With HSE, we obtain for Ag2CdSiTe4 [I-42m, #121] a computed band gap of 1.11 eV.
With an optimally tuned hybrid with spin-orbit coupling, we obtain for Ag2SnSeS2 [Cmc2_1, #36] a computed band gap of 1.22 eV.
With HSE, we obtain for TaBr4Cl [P-1] a computed band gap of 3.29 eV.
Calculations on Sr3Ga3SbSi2O14 [P321, #150] with G0W0 with spin-orbit coupling yield a computed band gap of 6.54 eV.
In the lab, Ga2O3 (beta, monoclinic, C2/m) shows a band gap of 4.6 eV (powder, 300 K, diffuse reflectance). With DD-r²SCANH with spin-orbit coupling, we obtain for Ga2O3 [Pbcn, #60] a computed band gap of 5.39 eV.
Experimentally, GdMnO3 (Pnma) has an optical gap of 1.2 eV (roughly, taken as an indirect gap, at an unstated temperature, from a Tauc plot of absorption, on a sol-gel sample). Calculations on perovskite GdMnO3 with HSE yield a computed band gap of 1.80 eV.
With HSE, we obtain for CuZnGaSe3 [Cm, #8] a computed band gap of 1.19 eV.
In experiments on SnO2 (Pbcn), the band gap is 3.74 eV (film, optical transmission). Calculations on alpha-PbO2-type SnO2 [Pbcn] with HSE yield a computed band gap of 3.21 eV.
Calculations on ZnGeO3 ilmenite with DD-RSH-CAM with spin-orbit coupling yield a computed band gap of 5.83 eV.
With HSE, we obtain for Na4Zn3S5 [C2, #5] a computed band gap of 2.98 eV.
Calculations on wolframite InTaO4 [P2/c, #13] with DD-RSH-CAM with spin-orbit coupling yield a computed band gap of 6.50 eV.
Calculations on LaMoO4 [C2/c, #15] with HSE yield a computed band gap of 1.43 eV.
Calculations on PrPd4Ag [P4/mmm] with r²SCAN (remark: 4f levels left out) yield a computed band gap of 0.00 eV.
With r²SCAN, we obtain for Pr3GaGe3 [Imm2, #44] (remark: 4f levels left out) a computed band gap of 0.00 eV.
With evGW0, we obtain for CsCd4As3 [P4/mmm, #123] a computed band gap of 0.94 eV.
With r²SCAN+rVV10, we obtain for InGeS [R-3m] a computed band gap of 0.65 eV.
Calculations on Zr6ON5 [C2/m] with r²SCAN yield a computed band gap of 0.00 eV.
Calculations on Zn3Ga2Se6 [Cm, #8] with HSE yield a computed band gap of 2.16 eV.
With HSE, we obtain for Na2CdTeS [Ima2, #46] a computed band gap of 2.41 eV.
With HSE, we obtain for Cr2F5 [C2/c, #15] a computed band gap of 2.59 eV.
Calculations on ordered Mg0.4Cd0.2Zn0.4S [I-4m2, #119] with r²SCAN+rVV10 yield a computed band gap of 2.80 eV.
Calculations on Sc3Sn [P63/mmc] with r²SCAN yield a computed band gap of 0.00 eV.
With r²SCAN, we obtain for Na2Ca2Ta3O10 [I4/mmm, #139] a computed band gap of 0.00 eV.
In experiments on ZnGa2Te4 (I-4), the band gap is 1.35 eV (defect chalcopyrite, 298 K, structure uncertain). Calculations on defect chalcopyrite ZnGa2Te4 with an optimally tuned hybrid with spin-orbit coupling yield a computed band gap of 1.77 eV.
With r²SCAN, we obtain for Y5SnTe4 [I4/m, #87] a computed band gap of 0.00 eV.
With HSE, we obtain for Sr4SiP4 [P-43n, #218] a computed band gap of 2.00 eV.
With HSE, we obtain for K2Si2S5 [C2/c, #15] a computed band gap of 4.32 eV.
With r²SCAN, we obtain for HfZr2Cu [Cmcm, #63] a computed band gap of 0.00 eV.
Calculations on Cu2HgGeTe3S [Cm, #8] with HSE yield a computed band gap of 0.37 eV.
Calculations on UNiZn [P-62m, #189] with r²SCAN yield a computed band gap of 0.00 eV.
Calculations on Sb2AsS2 [C2/m, #12] (start: r²SCAN) with GW (G₀W₀@r²SCAN) yield a computed band gap of 0.65 eV.
As measured, Cu2SiS3 (phase not stated) has a band gap of 2.56 eV. With r²SCAN+rVV10, we obtain for Cu2SiS3 [Cmc2_1, #36] a computed band gap of 1.52 eV.